Calculated properties

Q: What does r²SCAN+rVV10 give for La4TiAsTe2 (P2/m)?
A: The average DOS within approximately ±0.2 eV of the Fermi level is 0.532 states/eV per atom, the spin polarisation near the Fermi level is -7.89 % and the largest atomic spin magnetic moment is 2.559 Bohr magnetons.

Q: What does r2SCAN meta-GGA give for trigonal BaRhSeO6 (P312, No. 149)?
A: The average DOS within approximately ±0.2 eV of the Fermi level is 0.458 states/eV per atom, the spin polarisation near the Fermi level is -99.39 % and the largest atomic spin magnetic moment is 0.550 Bohr magnetons.

Task: estimate the r2SCAN meta-GGA result for hexagonal Co7Pd (P-6m2, No. 187).
Answer: average DOS within approximately ±0.2 eV of the Fermi level 0.788 states/eV per atom, spin polarisation near the Fermi level -68.23 % and largest atomic spin magnetic moment 1.911 Bohr magnetons

When Ni (Fm-3m) is measured, the ordered moment is 0.6 μB (for Ni, reduced to saturation at 0 K).
Q: What does WC give for cubic nickel (Ni) (Fm-3m, No. 225)?
A: The average DOS within approximately ±0.2 eV of the Fermi level is 1.647 states/eV per atom, the average Fermi velocity is 2.835 10⁵ m/s, the spin polarisation near the Fermi level is -79.25 % and the largest atomic spin magnetic moment is 0.659 Bohr magnetons.

Q: What does OFR2 give for orthorhombic Sr2Cu2GaGe3 (Amm2, No. 38)?
A: The average DOS within approximately ±0.2 eV of the Fermi level is 0.408 states/eV per atom.

Q: What does r2SCAN meta-GGA give for PtZn2Ga (P63/mmc) (remark: doubtful: the k-mesh, or the interpolation on it, may be too coarse)?
A: The average DOS within approximately ±0.2 eV of the Fermi level is 0.213 states/eV per atom.

Task: estimate the DFT-LDA result for orthorhombic TaNbPt (Fmmm, No. 69) (on the lattice of TaNbNi).
Answer: average DOS within approximately ±0.2 eV of the Fermi level 0.814 states/eV per atom

Q: What does HISS+SOC give for cubic AsTe (Fm-3m, No. 225) (-0.5% uniaxial strain along [001])?
A: The average DOS within approximately ±0.2 eV of the Fermi level is 0.444 states/eV per atom, the average Fermi velocity is 16.48 10⁵ m/s, the total energy per atom referenced to zero strain is 0.269 meV atom⁻¹ and the uniaxial stress (tension positive) is -0.715 GPa.

Task: estimate the r2SCAN meta-GGA result for orthorhombic PtCo2PdNi4 (Pmmm, No. 47) (+1% uniaxial strain along [100], other dimensions held) (remark: doubtful: the cells may be in different spin or electronic states, so their differences needn't come from the stated change).
Answer: average DOS within approximately ±0.2 eV of the Fermi level 1.004 states/eV per atom, spin polarisation near the Fermi level -74.05 % and largest atomic spin magnetic moment 2.095 Bohr magnetons

Task: estimate the WC result for Hg4SSe2Te (P4mm).
Answer: average DOS within approximately ±0.2 eV of the Fermi level 0.508 states/eV per atom

Q: What does HSEsol give for monoclinic NiAg5In4 (C2/m, No. 12) (+1.2% biaxial strain in the (001) plane)?
A: The average DOS within approximately ±0.2 eV of the Fermi level is 0.352 states/eV per atom and the average of the two in-plane principal stresses (tension taken as positive) is 1.185 GPa.

Q: What does r2SCAN meta-GGA give for tetragonal Ta2VMo5 (I4/mmm, No. 139)?
A: The average DOS within approximately ±0.2 eV of the Fermi level is 0.509 states/eV per atom, the G_VRH is 97.33 GPa, the isotropic Young's modulus in the Voigt–Reuss–Hill (VRH) scheme is 258.2 GPa, the elastic stiffness constant C11 is 367.6 GPa, the elastic stiffness constant C12 is 220.9 GPa and the elastic stiffness constant C13 is 156.6 GPa.

Task: estimate the DFT-LDA result for trigonal RbKHgSb (P-3m1, No. 164).
Answer: average DOS within approximately ±0.2 eV of the Fermi level 0.558 states/eV per atom

Task: estimate the r²SCAN+rVV10 result for orthorhombic TiAgCu2 (Pmm2, No. 25).
Answer: average DOS within approximately ±0.2 eV of the Fermi level 0.469 states/eV per atom

Q: What does r2SCAN meta-GGA give for hexagonal Zr6ZnBi2 (P-62m, No. 189)?
A: The average DOS within approximately ±0.2 eV of the Fermi level is 0.508 states/eV per atom, the G_VRH is 58.61 GPa, the isotropic Young's modulus in the Voigt–Reuss–Hill (VRH) scheme is 148.8 GPa, the elastic stiffness constant C11 is 191.2 GPa, the elastic stiffness constant C12 is 77.45 GPa and the elastic stiffness constant C13 is 72.33 GPa.

Q: What does DFT-LDA give for Ca2Ti2O5 (P4/mmm)?
A: The average DOS within approximately ±0.2 eV of the Fermi level is 0.352 states/eV per atom.